At the r2SCAN+rVV10 level, RbInS₂ [C2/c, no. 15] shows a modulus of rigidity of 12 GPa and a Young's modulus E of 31 GPa.
At the r2SCAN level, La₂RhIrB₂ [P2₁, no. 4] shows a ΔEf of -0.74 eV atom⁻¹.
According to r2SCAN, Hf₂Nb₅Co [P4/mmm, no. 123] has a ΔEf of -0.07 eV atom⁻¹.
According to r2SCAN+rVV10, NaPbBiSe3 [Imm2] has a mean atomic volume of 27.1 Å3/atom.
According to PBEsol, Zr₂Rh [I4/mmm, no. 139] has a modulus of rigidity of 57 GPa and a Young's modulus E of 152 GPa.
At the r2SCAN level, the (011̄5) facet of Na₄Cl [R3̄m, no. 166] shows a WF of 2.62 eV.
At the HSE06, of the electrons alone, at long wavelengths level, Bi₃NbO₇ [C222₁, no. 20] shows a birefringence Δn of 0.057 and a refraction index of 2.416.
At the r2SCAN level, wurtzite-derived orthorhombic ZnSnN₂ [Pna2₁, no. 33] shows a calculated energy gap of 0.53 eV.
According to r2SCAN+rVV10, the (103) facet of stannite Cu₂HgSiTe₄ [I4̄2m, no. 121] has a surface energy of 0.53 J/m^2.
According to r2SCAN, the (10-14) surface of Nb3Mo2B12 [R-3m] has a surface energy of 2.34 J/m^2.
At the HSE06 level, TiAuAl [F-43m] shows a calculated Eg^dir of 1.23 eV.
At the r2SCAN+rVV10 level, sulvanite-type Cu₃VSe₄ (temperature: 300, grain: 50) shows a κph ∥ c (300 K, BTE, r2SCAN) of 7.74 W m⁻¹ K⁻¹ and a phonon thermal conductivity at 50 nm grain size normalized to the bulk value (r2SCAN with dispersion, 300 K) of 35 %. When it is measured, the thermal conductivity is 4.27 W/(m K) (295 K, laser flash).
At the r2SCAN+rVV10 level, the (0001) facet of MgSi₂P₂Cl₂ [R3̄m, no. 166] shows a VBM depth below vacuum of 5.31 eV.
At the r2SCAN level, Dy2IrAg [Fm-3m] shows a room-temperature resistivity of 14.8 μΩ-cm.
According to r2SCAN, Ta₁₀Ga₅GeC₂ [P1, no. 1] has a ΔEf of -0.26 eV atom⁻¹.
According to r2SCAN, RbAg₂Au₃ [Cmmm, no. 65] has a room-temperature resistivity of 11.8 μΩ-cm.